Simulation summary

At the r2SCAN+rVV10 level, an In atom occupying a Bi lattice site (In$_\text{Bi}$) (site 1 of 2) in BiPtSb in R3 (with 12.5% indium) shows a density of electronic states g(E) within roughly 0.4 eV on either side of the Fermi level of 0.329 states/eV per atom.

At the DFT-PBEsol level, neutral As on the Si site (As$_\text{Si}$) in TaSiAs in P4/nmm (cell size N$_{atoms}$ = 24) shows a density of electronic states g(E) within roughly 0.4 eV on either side of the Fermi level of 0.255 states/eV per atom.

At the DFT-PBEsol level, CsCl-type MgRh in Pm-3m shows a density of electronic states g(E) within roughly 0.4 eV on either side of the Fermi level of 0.711 states/eV per atom.

At the DFT-PBEsol level, Mg5Ag2Zn5 in Pm shows a density of electronic states g(E) within roughly 0.4 eV on either side of the Fermi level of 0.317 states/eV per atom.

According to LDA (VWN), A15 Cr$_3$Si has a density of electronic states g(E) within roughly 0.4 eV on either side of the Fermi level of 0.678 states/eV per atom.

At the DFT-r2SCAN level, Nb$_2$TaCN$_2$ in Immm shows a density of electronic states g(E) within roughly 0.4 eV on either side of the Fermi level of 0.407 states/eV per atom.

According to DFT-PBEsol, rock-salt InP in Fm-3m (remark: doubtful) has a density of electronic states g(E) within roughly 0.4 eV on either side of the Fermi level of 0.492 states/eV per atom.

At the DFT (LDA) level, an Au atom occupying a Cu lattice site (Au$_\text{Cu}$) (site 2 of 4) in Cu$_3$Pd$_2$ in P4/mmm (with 8.33% gold) (remark: doubtful) shows a density of electronic states g(E) within roughly 0.4 eV on either side of the Fermi level of 0.467 states/eV per atom.

In experiments on CoMnSi (Pnma), the ordered moment is 2.6 μB (for Mn, at 4.2 K, by neutron diffraction). According to DFT-PBEsol, CoMnSi in Pnma has a density of electronic states g(E) within roughly 0.4 eV on either side of the Fermi level of 0.837 states/eV per atom, a spin polarization around the Fermi energy of -5.65 % and a highest spin magnetic moment among all atomic sites of 2.402 μB.

At the DFT-r2SCAN level, HfVPt5NiSi8 in Pm shows a density of electronic states g(E) within roughly 0.4 eV on either side of the Fermi level of 0.379 states/eV per atom and a mixing energy relative to Hf$_2$Pt$_5$NiSi$_8$ and V$_2$Pt$_5$NiSi$_8$ in the Pm structure of -8.203 meV per atom.

According to rSCAN, a S atom occupying a Se lattice site (S$_\text{Se}$) (site 3 of 3) in ordered HfSe$_{1.5}$Te$_{0.5}$ in P3m1 (substitution level 1/12) has a density of electronic states g(E) within roughly 0.4 eV on either side of the Fermi level of 0.138 states/eV per atom.

At the DFT-PBEsol level, a neutral vacancy on the Zr sublattice (V$_\text{Zr}$) (site 3 of 3) in NbZr$_3$HfN$_5$ in Cm (cell size N$_{atoms}$ = 30) shows a density of electronic states g(E) within roughly 0.4 eV on either side of the Fermi level of 0.297 states/eV per atom.